Simulation summary

## (1 0 1) Rb2TeBr6 surface (space group I4/m), 12.4 Å thick film
HSEsol results
remark: doubtful: it includes the strain energy of another functional's geometry
surface energy: 0.05 J/m²

## VHf2S6 (space group R-3), sheet, N = 2 layers
HISS results
largest spin moment on one atom: 1.063 μB

## Mg3Y3Zn2Al (space group P-62m), (10-10) surface, 6.6 Å film
r2SCAN results
mean distance to the nearest neighbour: 2.862 Å
distance between the film's outermost nuclei: 5.019 Å
shortest distance between two atoms: 2.797 Å

## Ni3CoGe2Si2 (space group Amm2), Al_Co, 1 out of 4
r2SCAN results
lattice constant a: 3.132 Å
lattice constant b: 6.626 Å
lattice constant c: 9.481 Å
mean distance from the doped site to its 6 nearest neighbours: 2.547 Å
change in volume per atom: 2.282 %

## SnMgGe2O6 (space group R3)
HSE06 results
remark: doubtful: it includes the strain energy of another functional's geometry
energy of formation: -1.80 eV per atom

## Sn2CuAu (space group P3m1), As_Sn (site 4 of 8), 1 out of 24
PBEsol results
density of states within about 0.4 eV of the Fermi level: 0.352 states/eV per atom

## Ca5Sr2Ba5 (space group C2/m), neutral Vac_Ca (site 3 of 3), 36-atom supercell, elemental reference states
PBEsol results
defect formation energy: 0.88 eV

## YSr4Te5 (space group I4/m)
r2SCAN results
density of states within about 0.4 eV of the Fermi level: 0.326 states/eV per atom

## Al2In2PAs3 (space group Amm2)
DD-RSH-CAM results
calculated widest gap near the Fermi level: 1.676 eV
calculated gap between filled and empty levels: 1.676 eV

## (0 1 0) Ga2CoMg surface (space group P21/c), 10.7 Å thick film
LDA results
work function: 4.74 eV

## In7P2As4Sb (space group R3m)
r2SCAN results
calculated gap between filled and empty levels: 0.000 eV

## AlB2-type MgB2 (space group P6/mmm), (10-11) surface, 10.6 Å film
r²SCAN+rVV10 results
density of states within about 0.2 eV of the Fermi level: 0.229 states/eV per atom

## zircon-type CrTmO4
PET-OMat-S (machine-learned potential) results
volume: 13.1 Å³ per atom
measured: volume = 12.74 Å³/atom (diffraction)

## Pt2Ru3La8 (space group P-1), neutral La_Ru (7-fold site), 26-site supercell
HISS results
density of states within about 0.4 eV of the Fermi level: 0.667 states/eV per atom

## Ru2MoZr3Si3 (space group Amm2)
r2SCAN results
lattice constant a: 3.501 Å
lattice constant b: 11.88 Å
lattice constant c: 6.968 Å
density: 7.517 g/cm³
mean distance to the nearest neighbour: 2.581 Å
mean distance from Ru to its 12 nearest neighbours: 2.845 Å

## Bi2Ag3Rb2Cs (space group R-3m)
HSE12s results
calculated widest gap near the Fermi level: 1.464 eV
calculated gap between filled and empty levels: 1.464 eV

## CuRuO4 (space group Pnc2), neutral Vac_O (next to 2 Cu and 1 Ru), 24-site supercell
AM05 results
density of states within about 0.4 eV of the Fermi level: 0.624 states/eV per atom

## CdHg2SeTe2 (space group I-4m2), V substituting for Cd, 1 in 5
PBEsol results
remark: doubtful: the moment doesn't fit the electron count, so bands are partly filled on this k-mesh
calculated gap between filled and empty levels: 0.000 eV

## zircon-type VLuO4
HSE06 results
median energy of the optical transitions: 9.264 eV

## Sn2Pb4S2TeSe3 (space group Cm)
SevenNet-l3i5 (machine-learned potential) results
energy of formation: -0.48 eV per atom

## WTa2ZrC4, (11-20) film, thickness ~8 Å, Hf replacing the outermost Ta atoms
HSE06 results
calculated band gap: 0.00 eV

## (1 1 0) InRh3Mg2 surface (space group P4/mmm), 6.6 Å thick film
SCAN+rVV10 results
calculated band gap: 0.00 eV

## In3Sc2Y3N8 (space group Cm), neutral Vac_N (site 4 of 8), 32-site supercell
r2SCAN results
calculated widest gap near the Fermi level: 0.712 eV
calculated gap between filled and empty levels: 0.000 eV

## AgAuPdY (space group I-4m2), neutral Y_Ag, 32-atom supercell, elemental reference states
HSE06 results
remark: doubtful: it includes the strain energy of another functional's geometry
defect formation energy: 0.67 eV

## MoNi2Ge3 (space group Pmc21)
HSE03 results
density of states within about 0.4 eV of the Fermi level: 0.226 states/eV per atom

## Tl5Nb2S4Cl9 (space group Immm), Cd_Tl (6-fold site), 1 out of 10
PBEsol results
remark: doubtful
net spin moment of the cell: 0.289 μB
largest spin moment on one atom: 0.020 μB

## (1 0 0) VCs3O2S2 surface (space group Imm2), 16.3 Å thick film
r2SCAN results
ionization potential: 4.10 eV

## Cu7Zn2, (10-10) film, about 12 Å thick, with Au for the outermost Cu
OFR2 results
density of states within about 0.2 eV of the Fermi level: 0.355 states/eV per atom

## AgBC4N4 (space group P-43m), Y substituting for Ag, 1 in 4
PBEsol results
calculated widest gap near the Fermi level: 3.120 eV
calculated gap between filled and empty levels: 0.412 eV

## Lu4YLaN6 (space group C2)
r2SCAN results
mean distance from Y to its 6 nearest neighbours: 2.440 Å
mean distance from Lu to its 6 nearest neighbours: 2.412 Å

## Al5Cu5Ag2 (space group P3m1)
r2SCAN results
lattice constant a: 2.785 Å
lattice constant c: 25.36 Å

## (1 1 0) Cd2SSe surface (space group I41/amd), 3.9 Å thick film
LDA results
calculated smallest direct gap: 0.950 eV